InGaP2 (Cm), at 1 GPa by GGA-PBEsol => unit-cell parameter a 6.885 Å, unit cell dimension b 11.96 Å, c 6.872 Å, density ρ 4.590 g/cm³, mean nearest-neighbor separation 2.389 Å, smallest first-neighbour distance of gallium 2.326 Å
rhombohedral GeSi<sub>2</sub>N<sub>4</sub> (R3m), uniaxially strained by +1.5% along [0001] by GGA-PBE => unit-cell parameter a 5.611 Å, c 14.05 Å, density ρ 4.807 g/cm³, mean nearest-neighbor separation 1.867 Å, smallest first-neighbour distance of silicon 1.808 Å, longest Si bond length in the first coordination shell 1.947 Å
orthorhombic Y<sub>3</sub>NiGe<sub>2</sub> (Pnma) by GGA-PBE => unit-cell parameter a 11.40 Å, unit cell dimension b 4.163 Å, c 11.35 Å
orthorhombic SrPbHf<sub>2</sub>O<sub>6</sub> (Pmm2) by GGA-PBE => unit-cell parameter a 4.141 Å, unit cell dimension b 8.300 Å, c 4.185 Å, density ρ 8.634 g/cm³, mean nearest-neighbor separation 2.168 Å, smallest first-neighbour distance of strontium 2.744 Å
In3GaTe2Se2 (F222) by GGA-PBE => unit-cell parameter a 7.054 Å, unit cell dimension b 11.70 Å, c 11.80 Å, density ρ 5.643 g/cm³, mean nearest-neighbor separation 2.915 Å, smallest first-neighbour distance of indium 2.656 Å
monoclinic MoVAs<sub>3</sub> (C2/m) by GGA-PBE => unit-cell parameter a 13.35 Å, unit cell dimension b 3.212 Å, c 9.701 Å, angle between the a and c axes of the conventional cell 125.0 degrees
monoclinic Ti<sub>8</sub>CN<sub>3</sub> (P2/m), uniaxially strained by +4.5% along [010] by r²SCAN => unit-cell parameter a 4.917 Å, unit cell dimension b 3.193 Å, c 9.822 Å, density ρ 4.706 g/cm³, mean nearest-neighbor separation 2.061 Å, smallest first-neighbour distance of carbon 2.085 Å
Er2Ni2Tl (P4/mbm) by GGA-PBE => unit-cell parameter a 7.451 Å, c 3.552 Å
rhombohedral BaFe<sub>2</sub>HfO<sub>6</sub> (R3) by GGA-PBE => unit-cell parameter a 5.495 Å, c 14.56 Å, density ρ 6.850 g/cm³, mean nearest-neighbor separation 2.034 Å, smallest first-neighbour distance of oxygen 1.925 Å, longest O bond length in the first coordination shell 2.267 Å
monoclinic Hf<sub>2</sub>CN (C2/m) by GGA-PBEsol => unit-cell parameter a 10.68 Å, unit cell dimension b 3.222 Å, c 9.136 Å, density ρ 13.44 g/cm³, mean nearest-neighbor separation 2.248 Å, angle between the a and c axes of the conventional cell 115.4 degrees
Ta2Cr3NbC6 (Pmmm) by GGA-PBEsol => unit-cell parameter a 3.058 Å, unit cell dimension b 4.289 Å, c 9.172 Å, density ρ 9.426 g/cm³, mean nearest-neighbor separation 2.144 Å, smallest first-neighbour distance of niobium 2.144 Å
trigonal Ru<sub>2</sub>Pt (P-3m1) by GGA-PBEsol => unit-cell parameter a 2.709 Å, c 13.14 Å, density ρ 15.80 g/cm³, mean nearest-neighbor separation 2.637 Å
MoNiSi (F-43m) by LDA => unit-cell parameter a 5.503 Å, density ρ 7.282 g/cm³, mean nearest-neighbor separation 2.383 Å
orthorhombic Sr<sub>2</sub>Ca<sub>2</sub>Fe<sub>4</sub>Ge<sub>3</sub> (Cmcm) by GGA-PBE => unit-cell parameter a 4.314 Å, unit cell dimension b 10.95 Å, c 20.18 Å
tetragonal IrPtNiAl<sub>3</sub> (P4mm) by GGA-PBEsol => unit-cell parameter a 2.935 Å, c 9.196 Å, density ρ 11.04 g/cm³, mean nearest-neighbor separation 2.552 Å
PtPdAuCd (P2/m) by GGA-PBEsol => unit-cell parameter a 4.842 Å, unit cell dimension b 2.888 Å, c 4.890 Å, density ρ 15.67 g/cm³, mean nearest-neighbor separation 2.819 Å, angle between the a and c axes of the conventional cell 108.8 degrees
tetragonal WMoGe<sub>2</sub>Si<sub>2</sub> (P4mm) by GGA-PBE => unit-cell parameter a 3.281 Å, c 8.087 Å, density ρ 9.177 g/cm³, mean nearest-neighbor separation 2.645 Å, smallest first-neighbour distance of silicon 2.633 Å, longest Si bond length in the first coordination shell 2.770 Å
rhombohedral K<sub>6</sub>RhCrF<sub>12</sub> (R-3m) by GGA-PBE => unit-cell parameter a 6.298 Å, c 30.99 Å, density ρ 2.890 g/cm³, mean nearest-neighbor separation 2.254 Å
InGaAsSb (Pmm2), +2.4% biaxial strain in the (001) plane by GGA-PBE => unit-cell parameter a 4.465 Å, unit cell dimension b 4.501 Å, c 6.083 Å, density ρ 5.178 g/cm³, mean nearest-neighbor separation 2.652 Å, smallest first-neighbour distance of gallium 2.598 Å
monoclinic Cd<sub>4</sub>SiS<sub>6</sub> (Cc) by GGA-PBEsol => unit-cell parameter a 12.27 Å, unit cell dimension b 7.020 Å, c 12.29 Å, density ρ 4.485 g/cm³, mean nearest-neighbor separation 2.338 Å, angle between the a and c axes of the conventional cell 110.4 degrees [experiment: a = 12.31, b = 7.041, c = 12.336 Å (diffraction structure determination, on the paper's own axes), density = 4.422 g/cm³ (monoclinic, calculated from X-ray cell)]
monoclinic TaWMo<sub>2</sub>P<sub>4</sub> (Cm) by GGA-PBE => unit-cell parameter a 8.600 Å, unit cell dimension b 3.256 Å, c 8.597 Å, density ρ 9.472 g/cm³, mean nearest-neighbor separation 2.465 Å, angle between the a and c axes of the conventional cell 97.66 degrees
tetragonal TaW<sub>2</sub>Mo<sub>2</sub> (I4/mmm) by GGA-PBE => unit-cell parameter a 3.193 Å, c 16.06 Å, density ρ 15.02 g/cm³, mean nearest-neighbor separation 2.751 Å
brookite TiO2 (Pbca), -0.5% biaxial strain in the (001) plane by GGA-PBEsol => unit-cell parameter a 5.090 Å, unit cell dimension b 9.127 Å, c 5.474 Å, density ρ 4.172 g/cm³, mean nearest-neighbor separation 1.872 Å, smallest first-neighbour distance of oxygen 1.855 Å [experiment: TiO2 (oP24, Pbca): a = 9.19 Å (on the paper's own axes); unstrained TiO2 (brookite, Pbca): density = 4170 kg/m³]
Cr2SiO4 (Fddd), +3% uniaxial strain along [001] by GGA-PBE => unit-cell parameter a 5.675 Å, unit cell dimension b 9.829 Å, c 11.40 Å, density ρ 4.095 g/cm³, mean nearest-neighbor separation 1.759 Å, smallest first-neighbour distance of silicon 1.651 Å [experiment: Cr2SiO4 (Fddd): a = 5.701, b = 9.585, c = 11.165 Å (diffraction, on the paper's own axes)]